Calculated properties

1. trigonal P6ReV3W2 in P-31m, trigonal: GGA-PBEsol volume 13 Å³/atom
2. triclinic Al2Ga2S2SeTe3 in P1, triclinic: HSE06 hybrid DFT (remark: doubtful: it includes the strain energy of another functional's geometry) energy of mixing from GaAlSSe2 and GaAlSTe2 in the Cc structure 9.876 meV/atom
3. tetragonal Hf2Rh3Ti in P4/mmm, tetragonal: GGA-PBEsol volume 16 Å³/atom
4. HgCd4SeTe4 in R3m: SevenNet-l3i5 (machine-learned potential) lowest optical phonon at the zone centre (negative if imaginary) 18.15 cm⁻¹
5. monoclinic Al2Au2S3Se in C2, monoclinic: GGA-PBEsol mean electron mass 0.27 m_e
6. rhombohedral Pd in R-3m, rhombohedral: r2SCAN meta-GGA resistivity from phonons at 300 K (in the basal plane) 14.77 μΩ cm, resistivity from phonons at 300 K (along c) 23.98 μΩ cm, electron-phonon coupling constant λ 0.515, electrons' mean free path at 300 K 4.812 nm; vs observed: Pd (Fm-3m): resistivity 10.8 μΩ cm (293 K); Pd (fcc, Fm-3m): resistivity 10.8 μΩ cm (273 K)
7. tetragonal AgBaSi6 in P4/mmm, tetragonal: HSE06 hybrid DFT energy of formation 0.2 eV/atom
8. chalcopyrite CuGaTe2, uniaxial strain ε = -0.75% along [001]: MACE-MPA-0 (machine-learned potential) energy relative to the unstrained cell 0.198 meV/atom, uniaxial stress, positive in tension -0.304 GPa
9. cubic Fe2MnSi in Fm-3m, cubic: PBEsol+DMFT largest lasting moment of a d shell in the paramagnet 2.700 μB, largest instantaneous moment of a d shell 3.038 μB
10. tetragonal Li2O in P4_2/mnm, tetragonal, biaxially strained by +2% in the (001) plane: rigid-ion Morse (force field) energy relative to the unstrained cell 2.670 meV/atom, mean in-plane stress, positive in tension 2.130 GPa
11. orthorhombic GeSn in Cmcm, orthorhombic, fixed AlGe cell: DFT-LDA density of states within about 0.2 eV of the Fermi level 0.425 states/eV per atom, mean Fermi velocity 11.95 10⁵ m/s
12. cubic Al3BN4 in P-43m, cubic, at a pressure of 4.5 GPa: r²SCAN+D4 static permittivity 9
13. tetragonal CuInSe4Si in I-4, tetragonal: DFT-LDA (remark: doubtful) hole mass (harmonic mean over directions) 0.315 m_e
14. orthorhombic AuCl3Rb4 in Cmmm, orthorhombic: r²SCAN0 calculated band gap 4.9 eV
15. cubic GaMn2Ti in Fm-3m, cubic, biaxially strained by -2.4% in the (001) plane: r²SCAN+rVV10 (remark: doubtful) net moment 1.1 μB/atom
16. orthorhombic Si4Ta4TiZr3 in Amm2, orthorhombic: r²SCAN+SOC volume 18 Å³/atom
17. trigonal Br6HgInK in P312, trigonal: rVV10 (remark: doubtful: it includes the strain energy of another functional's geometry) energy of formation -1.1 eV/atom
18. tetragonal S3SeZn4 in I4/mmm, tetragonal: GGA-PBEsol (remark: without LO-TO splitting) top optical phonon 267 cm-1
19. monoclinic BrCCa2IN2 in Cm, monoclinic: GGA-PBEsol (remark: without LO-TO splitting) top optical phonon 2030 cm-1
20. monoclinic BrC2N2Rb in C2/m, monoclinic, biaxially strained by -1.5% in the (001) plane: HSE06 hybrid DFT calculated band gap 6.7 eV
21. Zn6S2Te3Se in Cm: r2SCAN meta-GGA energy of formation -0.7 eV/atom
22. orthorhombic N5Nb4Ta in Amm2, orthorhombic: MACE-MPA-0 (machine-learned potential) volume 11 Å³/atom
23. B2 MgY: GGA-PBEsol lattice constant a 3.758 Å, density 3.542 g/cm³, mean distance to the nearest neighbour 3.255 Å; vs observed: a = 3.796 Å (experiment quoted from Pearson's Handbook)
24. rhombohedral HfLa2O6Sr in R3, rhombohedral: GGA-PBEsol bulk modulus 111 GPa
25. cubic CuMgPtTi in F-43m, cubic, fixed MgTiPtPd cell: HSE12s density of states within about 0.2 eV of the Fermi level 0.630 states/eV per atom, mean Fermi velocity 4.070 10⁵ m/s
26. tetragonal CdKLiS2 in I-4m2, tetragonal: B1WC calculated band gap 2.9 eV
27. trigonal Al5As5GaP in P3m1, trigonal, biaxially strained by +1.2% in the (0001) plane: GGA-PBEsol energy relative to the unstrained cell 3.285 meV/atom, mean in-plane stress, positive in tension 1.924 GPa
28. tetragonal BeCaF4 in I4_1/a, tetragonal, sheared by +5.4% between the [110] and [001] axes: AM05 calculated band gap 8.2 eV
29. wurtzite BP in P6_3mc, hexagonal, (10-10)-plane biaxial strain: +1.5%, cell clamped out of plane: r2SCAN meta-GGA calculated band gap 1.2 eV; vs observed: unstrained BP (F-43m): band gap 2.1 eV
30. orthorhombic Cd2MgS2Se in Imm2, orthorhombic: HSE06 hybrid DFT calculated band gap 2.4 eV
31. N in P63/mmc, +4.5% uniaxial strain along [11-20], other dimensions held: HSE06+D3 lowest optical phonon at the zone centre (negative if imaginary) -43.09 cm⁻¹
32. tetragonal LaO4Ta in I4_1/a, tetragonal, biaxially strained by +2.4% in the (001) plane: PET-OMat-S (machine-learned potential) lowest optical phonon at the zone centre (negative if imaginary) 78.02 cm⁻¹